CuAu-ordered GaInP$_2$, (001) in-plane biaxial strain of +2.4% by DFT-LDA → V/N 23 A^3/atom
InGaN2 (space group P3m1) by revPBE → calculated smallest direct gap 0.330 eV; vs measured: In0.5Ga0.5N (alloy, wurtzite, P63mc): band gap 1.75 eV (film, 295 K, optical absorption)
tungsten(IV) sulfide (WS$_2$), nanosheet, under an in-plane biaxial strain of -1% by PET-MAD-S 1.6+D3(BJ) (machine-learned potential) → energy relative to the unstrained structure 3.665 meV/atom, avg. in-plane σ$_{2D}$ (tension > 0) -2.023 N/m
KC (space group I41/acd) by MACE-MPA-0 (machine-learned potential) → V/N 26 A^3/atom; vs measured: volume 26.00 Å³/atom (diffraction)
RuIr$_3$Ni$_2$Si$_3$ (space group P3m1) by rSCAN (remark: doubtful: it includes the strain energy of another functional's geometry) → formation energy from the elements -0.2 eV/atom
Ag$_2$TaNbO$_6$ (space group C2) by r2SCAN meta-GGA → formation energy from the elements -2.1 eV/atom
NbSi$_5$C$_6$ (space group P3m1) by MACE-MPA-0 (machine-learned potential) → formation energy from the elements -0.2 eV/atom
FeNbSe$_4$ (space group P$\bar{6}$m2) by DFT-LDA → magnetization M 0.2 μB per atom
hafnium germanate (HfGeO$_4$) (space group I$\bar{4}$m2) by r2SCAN meta-GGA → formation energy from the elements -2.8 eV/atom
Al5P4As (space group I-4), on the lattice of Al5P4Sb by DFT (PBEsol) (remark: without LO-TO splitting) → highest Γ-point phonon frequency 405 1/cm
Cs4ZrSnI12 (space group R-3m), +2.25% biaxial strain in the (11-20) plane, other dimensions held by DFT (PBE) → m$_e$* 0.53 m_0
ZnHgSeTe (space group Pmm2), (001) in-plane biaxial strain of +3% by DFT-LDA → energy relative to the unstrained structure 8.228 meV/atom, average in-plane stress (tensile positive) 1.560 GPa
GeTaCSn (space group Pmm2) by optB86b-vdW → density of states N(E) averaged over approximately E$_F$ ± 0.2 eV 0.552 states/eV per atom, avg. Fermi velocity v$_F$ 4.670 10⁵ m/s
MgMnTe$_2$ (space group P$\bar{3}$m1) by PBE+U (remark: not the ground state) → largest on-site spin moment 4.453 μB
Sb$_4$Se$_3$Te$_3$, nanosheet, under an in-plane biaxial strain of +3% by HSE06@PBE (remark: doubtful) → ionisation energy 5.3 eV
dimagnesium silicate (Mg$_2$SiO$_4$) (space group I4/mmm) by DFT (PBE) → V/N 9 A^3/atom; vs measured: Mg2SiO4 (Pnma): volume 10.34 Å³/atom (diffraction)